Calculated properties

LDA+SOC gives an isolated sheet of SbTeCl [P3m1] (2L) a computed smallest direct gap of 0.501 eV. HSE06+D3 predicts that MoWS3Se [P2/m] has a computed smallest direct gap of 1.935 eV and a harmonic mean of the directional hole effective masses of 0.764 m0. MS0 predicts that Al2In3P5 [C2] has a computed smallest direct gap of 2.219 eV. Experimentally, Al2In3P5 (alloy, P63mc) has a band gap of 2.23 eV (nanostructure, 300 K, photoluminescence). HSE predicts that the (11-20) surface of MgCd3S2Se2 [R3m] (10.5 Å film) has a computed smallest direct gap of 2.499 eV. r²SCAN predicts that CdBeSe2 [Pmc21] has a computed smallest direct gap of 2.062 eV. GGA-PBEsol gives RbCl2 (100) [I4/mmm] (11.2 Å slab) a computed smallest direct gap of 1.542 eV. DFT-LDA gives a (100) film of CdHgS2 (about 10 Å thick ({110} on the underlying cubic axes), with Te for the outermost S) a computed smallest direct gap of 0.461 eV. HISS gives ZnLi2SiS4 [I-4] a computed smallest direct gap of 4.977 eV. HISS+SOC predicts that LiSbF6 [R-3] has a computed smallest direct gap of 9.035 eV. HSE predicts that Ca2PN3 [Cmce] has a computed smallest direct gap of 3.927 eV. HISS predicts that BiCaO3 [P21/c] has a computed smallest direct gap of 2.879 eV. optB86b-vdW predicts that orthorhombic InAgSe2 (010) (12.8 Å slab) has a computed smallest direct gap of 0.772 eV. In experiments on bulk InAgSe2 (chalcopyrite, I-42d), the band gap is 1.24 eV (300 K). HISS predicts that In2ScYN4 (010) [P21/m] (6.6 Å slab) has a computed smallest direct gap of 1.633 eV. HISS predicts that CuBSSe (010) [Cc] (7.2 Å slab) has a computed smallest direct gap of 2.785 eV. HSE predicts that YS2 (001) [P21/c] (15.4 Å slab) has a computed smallest direct gap of 2.099 eV. sX-LDA predicts that ZrNa2TeO6 [R-3] has a computed smallest direct gap of 4.713 eV. HSE gives the (001) surface of CuGaOS [P21/c] (14.7 Å film) a computed smallest direct gap of 1.851 eV. PBEsol+D3 predicts that BaBF5 (100) [Pmn21] (9.9 Å slab) has a computed smallest direct gap of 7.293 eV. vdW-DF3-opt2 predicts that TiSrN2 (100) [P4/nmm] (13.5 Å slab) has a computed smallest direct gap of 1.246 eV. When bulk TiSrN2 (P4/nmm) is measured, the band gap is 1.63 eV (polycrystal, optical absorption edge). HISS+SOC gives ZnBe2Te3 (010) [Cc] (6.1 Å slab) a computed smallest direct gap of 2.583 eV. HISS predicts that SnSr2S3 [C2/c] has a computed smallest direct gap of 2.623 eV. HISS gives the (10-10) surface of PbSnS2 [P-3m1] (8.3 Å film) (remark: doubtful: the cells may differ in a second way, such as a distortion that only some of them made, so their differences needn't come from the stated change) a computed smallest direct gap of 0.988 eV. HSE gives GaZnCuSe3 [Cm] a computed smallest direct gap of 1.157 eV. sX-LDA predicts that the (100) surface of Na2CdSnS4 [I-4] (6.4 Å film) has a computed smallest direct gap of 2.705 eV.